With DFT-PBE, we obtain for HfZrGe2O8 (#8) a volume of 13 Å³ per atom.
With DFT-PBEsol, we obtain for WSnO4 (Pnna) a volume of 14 Å³ per atom. Experiment gives it a volume of 13.65 Å³/atom (diffraction).
Calculations on TaNbN2 (#44) with DFT-PBEsol yield a volume of 11 Å³ per atom.
With PET-OMat-S (machine-learned potential), we obtain for Sr2MgReO6 (Fm-3m) (at 5 GPa) a volume of 12 Å³ per atom. When Sr2MgReO6 (I4/mmm) at ambient pressure is measured, the volume is 12.30 Å³/atom (diffraction).